Formula, Symmetry, System, Functional, Remark, V/N [A^3/atom], measured
MoSi4C5, #156, -1.5% uniaxial strain along [0001], MACE-MPA-0 (machine-learned potential), -, 10.9, -
MgSnN2, P3m1, at 10 GPa, PBEsol, -, 13.1, -
FeCl2, P42/mnm, -, PBE, not the ground state, 21.1, FeCl2 (R-3m): volume 21.91 Å³/atom (diffraction)
rubidium bismuth oxide (RbBiO3), #221, -0.8% uniaxial strain along [110], PBEsol, -, 15.4, -